Formula & Symmetry & observed & Theory & Remark & Result \\
\hline
MnCu & Pnma & - & r²SCAN & - & site magnetic moment (max.) 3.77 μB; μ0M 0.00 T; magnitude of the spin polarisation P at the Fermi energy 0.0 %; energy of the lowest non-ferromagnetic order relative to the ferromagnetic state -161 meV per magnetic atom \\
Ba3MnO5 & I4/mcm & - & PBE & - & site magnetic moment (max.) 2.09 μB; μ0M 0.00 T; energy of the lowest non-ferromagnetic order relative to the ferromagnetic state -9 meV per magnetic atom \\
Mg5V3O8 & P2 & - & r2SCAN+U & - & site magnetic moment (max.) 2.19 μB; μ0M 0.00 T; energy of the lowest non-ferromagnetic order relative to the ferromagnetic state -216 meV per magnetic atom \\
CsCoMnO4 & R3 & - & r2SCAN+U & - & site magnetic moment (max.) 2.46 μB; μ0M 0.00 T; energy of the lowest non-ferromagnetic order relative to the ferromagnetic state -24.8 meV per magnetic atom \\
Mg3VO4 & Cmmm & - & r²SCAN & - & site magnetic moment (max.) 2.16 μB; μ0M 0.00 T; energy of the lowest non-ferromagnetic order relative to the ferromagnetic state -178 meV per magnetic atom \\
CuMgF4 & P21/c & - & r²SCAN & the magnetic order is undecided & site magnetic moment (max.) 0.78 μB; μ0M 0.18 T; energy of the lowest non-ferromagnetic order relative to the ferromagnetic state 0.0 meV per magnetic atom \\
Li3GdH6 & R-3 & - & r2SCAN+rVV10 & the magnetic order is undecided & site magnetic moment (max.) 6.83 μB; μ0M 0.76 T; energy of the lowest non-ferromagnetic order relative to the ferromagnetic state 0.0 meV per magnetic atom \\
CaCu5-type LaCo5 & - & ordered moment 1.76 μB (for Co, 293 K, time-of-flight neutron powder diffraction) & r²SCAN & - & site magnetic moment (max.) 1.87 μB; magnitude of the spin polarisation P at the Fermi energy 65 %; energy of the lowest non-ferromagnetic order relative to the ferromagnetic state 124 meV per magnetic atom \\
MgVO2 & R-3m & - & r2SCAN+U & - & site magnetic moment (max.) 2.18 μB; μ0M 0.00 T; energy of the lowest non-ferromagnetic order relative to the ferromagnetic state -257.2 meV per magnetic atom \\
CCPSe & C2 & - & r2SCAN+rVV10 & the magnetic order is undecided & site magnetic moment (max.) 2.92 μB; μ0M 0.16 T; energy of the lowest non-ferromagnetic order relative to the ferromagnetic state 0.0 meV per magnetic atom \\
Gd2Sb & I4/mmm & - & PBE & - & site magnetic moment (max.) 7.35 μB; μ0M 2.03 T; magnitude of the spin polarisation P at the Fermi energy 41 %; energy of the lowest non-ferromagnetic order relative to the ferromagnetic state 13 meV per magnetic atom \\
Cr3N2 & I4/mmm & - & r²SCAN & - & site magnetic moment (max.) 2.37 μB; μ0M 0.48 T; magnitude of the spin polarisation P at the Fermi energy 26 % \\